Calculated properties

Q: What does PET-OMat-S (machine-learned potential) give for SrCaPb₂TeSeS₂ [Pm]?
A: The V/N is 29.7 Å³/atom.

Task: estimate the GGA-PBEsol result for CaLaGa2Si2 [P-3m1].
Answer: V/N 21.4 Å³/atom

Task: estimate the GFN1-xTB (tight binding) result for SnSi6C [Pm] (-1.5% biaxial strain in the (100) plane).
Answer: V/N 19.1 Å³/atom

Task: estimate the GGA-PBEsol result for ScO [P6₃/mmc].
Answer: V/N 10.8 Å³/atom

Task: estimate the MACE-MPA-0 (machine-learned potential) result for HfGaAl [P4/nmm].
Answer: V/N 17.4 Å³/atom

Q: What does HSE give for Pt5GaP [P4/mmm] (-4.5% uniaxial strain along [110])?
A: The V/N is 14.6 Å³/atom.

Q: What does GGA-PBEsol give for TiNbC [I4₁md]?
A: The V/N is 13.3 Å³/atom.

Q: What does HSE give for MgZr2Rh [P4mm] (at 6 GPa)?
A: The V/N is 18.5 Å³/atom.

Task: estimate the optB86b-vdW result for Cu [Fm3̄m] (+1% uniaxial strain along [110]).
Answer: V/N 11.7 Å³/atom
Experiment gives unstrained Cu (Fm-3m) a volume of 11.50 Å³/atom (diffraction).

Task: estimate the HSEsol result for Zr₂Ni₄ZnAl [P3̄m1].
Answer: V/N 14.0 Å³/atom

Q: What does MACE-MPA-0 (machine-learned potential) give for Li₂AgPS₄ [I4̄2m]?
A: The V/N is 20.4 Å³/atom.

Task: estimate the PET-OMat-S (machine-learned potential) result for ordered Si₀.₅Sn₀.₅ [R3̄m].
Answer: V/N 27.6 Å³/atom

Task: estimate the HSE result for ZrReSn₂S₈ [C2/m].
Answer: V/N 23.2 Å³/atom

Task: estimate the SCC-DFTB (tight binding) result for 3C-Ag (+3% biaxial strain in the (111) plane).
Answer: V/N 19.7 Å³/atom
When unstrained Ag (Fm-3m) is measured, the volume is 17.05 Å³/atom (293 K, diffraction).

Task: estimate the HSE result for HfZrTi₂Ta₄Ge₄ [Amm2] (at 16 GPa).
Answer: V/N 16.3 Å³/atom

Q: What does rMS-RPBEl give for ordered Mg₀.₅Zn₀.₅Te [P4̄m2] (4 + 4 superlattice)?
A: The V/N is 31.8 Å³/atom.

Task: estimate the GGA-PBEsol result for RbAgC2 [P4/mmm].
Answer: V/N 26.1 Å³/atom

Task: estimate the r²SCAN result for 211 MAX phase Zr₂AlC.
Answer: V/N 17.4 Å³/atom

Q: What does vdW-DF3-opt1 give for LaYS₂ [R3m]?
A: The V/N is 22.9 Å³/atom.

Q: What does HSE12s give for Sc₂ZrN₃ [Immm] (-0.5% uniaxial strain along [010])?
A: The V/N is 11.4 Å³/atom.

Q: What does GGA-PBEsol give for Ca₂CoPt₃ [R3̄m] (remark: not the ground state)?
A: The V/N is 17.4 Å³/atom.

Task: estimate the DFT-LDA result for Nb6CN2 [P-31m].
Answer: V/N 13.4 Å³/atom

Task: estimate the CAM-B3LYP result for Cd2Sn2As2BiSb [C2].
Answer: V/N 32.0 Å³/atom

Q: What does GGA-PBEsol give for ordered Mg₀.₇₅Zn₀.₂₅Se [P4̄3m]?
A: The V/N is 25.2 Å³/atom.

Q: What does SevenNet-0 (machine-learned potential) give for RbTl₂CO₃F [P2₁/m]?
A: The V/N is 20.1 Å³/atom.

Q: What does PET-OMat-S+D3(BJ) (machine-learned potential) give for Na2GeMoN4 [I-4] (+1.6% uniaxial strain along [001])?
A: The V/N is 14.1 Å³/atom.

Q: What does SevenNet-0 (machine-learned potential) give for NiSn [Pm-3m]?
A: The V/N is 16.3 Å³/atom.
As measured, NiSn (P63/mmc) has a volume of 18.18 Å³/atom (diffraction).

Task: estimate the r²SCAN result for ordered Ta₀.₅Nb₀.₅Co₃ [Fm3̄m].
Answer: V/N 11.7 Å³/atom

Task: estimate the r2SCAN+SOC result for ZnWO₄ [P2/c] (+1% uniaxial strain along [010]).
Answer: V/N 11.0 Å³/atom
In the lab, unstrained ZnWO4 (P2/c) shows a volume of 11.03 Å³/atom (diffraction).

Task: estimate the r²SCAN result for B2 RhAl (+2% biaxial strain in the (111) plane).
Answer: V/N 13.6 Å³/atom

Q: What does EAM (force field) give for TiCu₂ [Cmcm] (remark: doubtful: it relaxed to a cell whose proportions differ from the given one's by over 8%)?
A: The V/N is 13.9 Å³/atom.

Task: estimate the optB86b-vdW result for MgHfPtZn [F4̄3m] (-0.75% biaxial strain in the (001) plane).
Answer: V/N 16.8 Å³/atom